Calculated properties

Compound & Symmetry & Case & Theory & Remark & Result & experiment \\
\hline
Mn$_{4}$N & Pm$\bar{3}$m & - & r2SCAN & doubtful & compression modulus 118 GPa & - \\
W$_{2}$Co$_{2}$CS & Pmn2$_{1}$ & +3% uniaxial deformation along [010] & SevenNet-0 (machine-learned potential) & - & strain energy per atom 4.772 meV per atom; axial stress under uniaxial loading (tensile positive) 4.238 GPa & - \\
ordered Cd$_{0.25}$Zn$_{0.75}$Te & P3m1 & - & PBE0@PBE & - & calculated E$_{g}$^dir 2.514 eV & - \\
SnO$_{2}$ & P6$_{2}$22 & - & r2SCAN & - & density ρ 3.670 g cm⁻³; average nearest-neighbor distance 1.925 Å; a-axis lattice constant 5.990 Å; c-axis lattice parameter 6.584 Å; mean distance d$_{avg}$ of the 4 nearest atoms from the Sn site 1.925 Å & SnO2 (cassiterite, P42/mnm): density 6.992 g/cm³ (X-ray density) \\
β-SrSi$_{2}$ & - & +2.4% uniaxial deformation along [001] & PBEsol & - & calculated energy band gap 0.00 eV & unstrained SrSi2 (SrSi2 type, P4332): band gap 0.04 eV (thermal gap from carrier density at 180-300 K, Hall carrier density) \\
rutile-type SiO$_{2}$ & - & - & LDA & - & atomic volume 7.7 Å³/atom & volume 7.75 Å³/atom (diffraction) \\
rock-salt BeTe & - & - & PBE & - & density of electronic states g(E) within roughly 0.2 eV on either side of the Fermi level 0.252 states/eV per atom; average v$_{F}$ 6.820 10⁵ m/s; energy difference ΔE with respect to the wurtzite phase 438.7 meV per atom & - \\
ordered Sn$_{0.25}$Si$_{0.75}$ & R3m & - & LAK & - & calculated E$_{g}$^dir 0.944 eV & - \\
CsSnClIBr & P4/mmm & uniaxially strained by +2.4% along [100], zero transverse strain & GLLB-SC & - & calculated energy band gap 0.80 eV & - \\
Pb$_{3}$SnTi$_{2}$O$_{9}$ & Cm & +1% uniaxial deformation along [010] & LDA+U & doubtful: the cell may not be fully relaxed & harmonic average of the effective mass of holes over crystal directions 0.590 m0 & - \\
zinc-blende GaN & - & - & PBEsol & - & calculated E$_{g}$^dir 1.728 eV & band gap 3.3 eV (zincblende, low temperature) \\
SnSe & - & 2D sheet, strained +2% along both in-plane axes & r2SCAN & doubtful: it relaxed to a cell whose proportions differ from the given one's by over 8% & calculated energy band gap 1.74 eV & - \\
ZrCu & Pm$\bar{3}$m & -1.5% equibiaxial strain in (001) & r2SCAN & - & density of electronic states g(E) within roughly 0.2 eV on either side of the Fermi level 1.365 states/eV per atom; average v$_{F}$ 2.959 10⁵ m/s; average in-plane stress (tensile positive) -0.835 GPa & - \\
BN & F-43m & - & GW (G0W0 from PBE) & - & calculated energy band gap 6.05 eV & band gap 6.36 eV (cubic) \\
alpha-CaF$_{2}$ & - & - & WC & - & atomic volume 13.4 Å³/atom & volume 13.50 Å³/atom (100 K, diffraction) \\
cotunnite-type SnCl2 & Pnma & - & rev-vdW-DF2 & - & harmonic average of the effective mass of holes over crystal directions 1.406 m0 & - \\
SnBiSbSe4 & - & sheet & r2SCAN & doubtful & CBM depth below vacuum 4.96 eV & - \\
HfPtSi & Pnma & - & PBE & - & heat of formation -1.10 eV per atom & - \\
LiPdIn2 & Fm-3m & - & PBE & - & elastic stiffness constant C$_{44}$ 47.24 GPa; Poisson's ratio from the Hill-averaged bulk and shear moduli 0.330; longitudinal wave velocity of the polycrystalline aggregate 3.633 km s⁻¹; v$_{t}$ (polycrystal) 1.830 km s⁻¹; Debye characteristic temperature from elastic data 232.0 K & - \\
Hf$_{5}$Co$_{4}$Ni & P4/mmm & (001) in-plane biaxial strain of +3%, no out-of-plane cell relaxation & LDA & - & net magnetization 0.00 μ_B/atom & - \\
SnOS & P2$_{1}$3 & - & PBEsol & - & Poisson's ratio from the Hill-averaged bulk and shear moduli 0.416; longitudinal wave velocity of the polycrystalline aggregate 4.767 km s⁻¹; v$_{t}$ (polycrystal) 1.804 km s⁻¹; Debye characteristic temperature from elastic data 243.5 K & - \\
zinc-blende GaAs & F-43m & - & LDA & without LO-TO splitting & top zone-centre optical mode 272 cm-1 & highest zone-centre phonon 269.1 cm⁻¹ (polycrystal, 295 K, micro-Raman) \\
MgZnGe2O6 & R3 & - & GW (G0W0 from PBE) & - & calculated energy band gap 5.40 eV & - \\
fluorite-type ScH2 & Fm-3m & +3% biaxial strain in the (001) plane, other dimensions held & r2SCAN & - & density of electronic states g(E) within roughly 0.2 eV on either side of the Fermi level 0.239 states/eV per atom; average v$_{F}$ 5.646 10⁵ m/s; strain energy per atom 11.08 meV per atom; average in-plane stress (tensile positive) 6.449 GPa & - \\
CdSnS$_{2}$ & P4mm & - & rev-vdW-DF2 & - & heat of formation -0.37 eV per atom & - \\
HfNb3Si3Ge & Pm & -0.5% uniaxial strain along [010] & PBE & - & atomic volume 16.2 Å³/atom & - \\
WTi$_{2}$CrN$_{4}$ & P$\bar{3}$m1 & - & SevenNet-0 (machine-learned potential) & not the ground state & heat of formation -0.98 eV per atom & - \\
galena (PbS) & Fm$\bar{3}$m & - & PBEsol & without LO-TO splitting & top zone-centre optical mode 74 cm-1 & highest zone-centre phonon 65 cm⁻¹ (at 300 K) \\
NiCu$_{3}$ & C2/m & +1.5% equibiaxial strain in (001) & EAM (force field) & - & atomic volume 11.8 Å³/atom & - \\
ordered Cd$_{0.5}$Zn$_{0.5}$O & Cm & P1 ordering, 54% unlike pairs & LDA & doubtful: it includes the strain energy of another functional's geometry & heat of formation -1.39 eV per atom & - \\
LiZnP & F$\bar{4}$3m & uniaxially strained by +2.25% along [110], zero transverse strain & SCAN & - & CBM effective mass 0.33 m0 & - \\
Ba3SrO4 & Pm-3m & +3% uniaxial strain along [001] & optB88-vdW & - & CBM effective mass 0.49 m0 & - \\